{"compound": "La2MoO6", "space_group": "I-42m", "method": "r2SCANh", "calculated band gap [eV]": 4.86, "lab value": "band gap 3.65 eV (powder, absorption edge from reflection spectrum)"}
{"compound": "rhombohedral strontium calcium tin oxide SrCaSn₂O₆", "space_group": "R3̄", "method": "HSE06", "calculated band gap [eV]": 4.68}
{"compound": "trigonal tungsten sulfide WS₂", "space_group": "P31m", "method": "HSE06", "calculated band gap [eV]": 1.10, "lab value": "WS2 (layered van der Waals crystal, P63/mmc): band gap 1.4 eV (300 K, ionic liquid-gated ambipolar transistor transfer curves)"}
{"compound": "cubic tantalum oxide Ta₆O₇", "space_group": "Fm3̄m", "method": "HSE06", "calculated band gap [eV]": 0.00}